Calculated properties

Task: estimate the HSE06 hybrid DFT result for PbTiO₂S (No. 99).
Answer: theoretical direct band gap 2.342 eV

Task: estimate the DFT (PBEsol) result for wurtzite magnesium oxide (No. 186).
Answer: theoretical direct band gap 3.367 eV
In experiments on MgO (Fm-3m), the band gap is 7.8 eV.

Q: What does GW (G₀W₀@PBEsol) give for the titanium platinum silicide TiPtSi (No. 216)?
A: The theoretical direct band gap is 2.285 eV.

Q: What does DFT (PBE) give for the magnesium cadmium zinc oxide MgCd₂Zn₃O₆ (No. 156) (ε_biax = +2% in the (0001) plane)?
A: The theoretical direct band gap is 0.306 eV.

Q: What does HSE06@PBE give for ordered Ge₀.₅Si₀.₅O₂ (No. 7)?
A: The theoretical direct band gap is 6.219 eV.

Q: What does GW (G₀W₀@PBE) give for wurtzite MgTe (P63mc) (at 4 GPa)?
A: The theoretical direct band gap is 4.187 eV.
Experimentally, MgTe (β, wurtzite, P63mc) at ambient pressure has a band gap of 3.49 eV (direct).

Q: What does r²SCAN+D3(BJ) give for Cd3ZnTe4 (P-43m)?
A: The theoretical direct band gap is 1.148 eV.

Task: estimate the PW91 result for the lead hafnium titanium oxide Pb₂HfTiO₆ (No. 38).
Answer: theoretical direct band gap 2.805 eV

Task: estimate the LAK result for the calcium zirconium titanium oxide Ca₂ZrTiO₆ (No. 225) (in the Sr₂ZrTiO₆ lattice).
Answer: theoretical direct band gap 2.987 eV

Q: What does LDA (VWN) give for FeAsS (P21/c) (remark: doubtful)?
A: The theoretical direct band gap is 0.844 eV.
In the lab, it shows a band gap of 0.78 eV.

Task: estimate the GFN1-xTB (tight binding) result for a sheet of MoSe2 (+1% biaxial strain in its plane).
Answer: theoretical direct band gap 1.198 eV

Q: What does HSE06@PBE give for nitratine (sodium nitrate) (No. 167) (ε_biax = -1.2% in the (0001) plane)?
A: The theoretical direct band gap is 5.510 eV.

Q: What does DFT (PBE) give for GeTiO₄ (No. 113) (ε_biax = -1.6% in the (001) plane)?
A: The theoretical direct band gap is 1.442 eV.

Q: What does HSE06@PBE give for ordered KCl₀.₅Br₀.₅ (No. 166) (+2.25% (0001) biaxial strain, out-of-plane dimension fixed)?
A: The theoretical direct band gap is 5.712 eV.

Task: estimate the DFT (PBEsol) result for half-Heusler YNiBi (F-43m) (-3% biaxial strain in the (001) plane) (remark: doubtful: the gap is so narrow that the bands may be crossed or inverted).
Answer: theoretical direct band gap 0.891 eV

Task: estimate the HSE06@PBE result for InGaN2 (P3m1) (at 6 GPa).
Answer: theoretical direct band gap 1.534 eV
Experiment gives In0.5Ga0.5N (alloy, wurtzite, P63mc) a band gap of 1.75 eV (film, 295 K, optical absorption).

Task: estimate the DFT (PBEsol) result for the barium calcium titanium oxide BaCaTi₂O₆ (No. 8) (remark: doubtful: it relaxed to a cell whose proportions differ from the given one's by over 8%).
Answer: theoretical direct band gap 2.528 eV

Task: estimate the PBE0 result for the gallium indium aluminum phosphide Ga₂InAlP₄ (No. 156).
Answer: theoretical direct band gap 2.392 eV

Task: estimate the HSE06@PBE result for a sheet of SnBiSbSe4.
Answer: theoretical direct band gap 1.113 eV

Q: What does DFT (PBEsol) give for the magnesium zinc oxide Mg₂ZnO₃ (No. 164) (+3% (0001) biaxial strain, out-of-plane dimension fixed)?
A: The theoretical direct band gap is 2.777 eV.

Q: What does r²SCANh give for MgGeSb₂ (No. 33) (ε_biax = -0.5% in the (001) plane)?
A: The theoretical direct band gap is 1.258 eV.

Task: estimate the HSE06 hybrid DFT result for c-boron phosphide (ε_biax = +0.75% in the (001) plane).
Answer: theoretical direct band gap 4.199 eV
In the lab, BP (F-43m) shows a smallest direct gap of 4.25 eV (film, photo- and electroreflectance).

Task: estimate the GLLB-SC result for SiO₂ (silica) (No. 5).
Answer: theoretical direct band gap 10.18 eV
In experiments on SiO2 (P42/mnm), the optical gap is 8.75 eV (single crystal, 290 K, optical absorption threshold).

Q: What does DFT (PBEsol) give for InAlPAs (P3m1) (+4.5% uniaxial strain along [11-20])?
A: The theoretical direct band gap is 0.369 eV.

Q: What does HSE06 hybrid DFT give for rutile TiO2 (P42/mnm) (+5.4% shear strain between [110] and [001])?
A: The theoretical direct band gap is 3.273 eV.
Experiment gives unstrained TiO2 (rutile, P42/mnm) a smallest direct gap of 3.2 eV.

Task: estimate the PBEsol0 result for In4TeSe2S (P3m1).
Answer: theoretical direct band gap 1.534 eV

Task: estimate the PBE0@PBE result for Al₂O₃ (alumina) (No. 148).
Answer: theoretical direct band gap 8.363 eV
Experimentally, Al2O3 (α (corundum), R-3c) has a band gap of 9.0 eV (approximate value).

Task: estimate the DFT-LDA result for InGaSe2 (P-6m2).
Answer: theoretical direct band gap 0.350 eV

Q: What does HSEsol give for ordered CdSe₀.₅Te₀.₅ (No. 115)?
A: The theoretical direct band gap is 1.265 eV.

Task: estimate the DFT-LDA result for the zinc tin sulfide ZnSnS₂ (No. 187).
Answer: theoretical direct band gap 0.533 eV

Q: What does HSE06@PBE give for an isolated sheet of In₂BiSbSe₃Te₃?
A: The theoretical direct band gap is 1.130 eV.

Q: What does SCAN give for the tantalum niobium vanadium oxide TaNb₂VO₁₀ (No. 6)?
A: The theoretical direct band gap is 2.081 eV.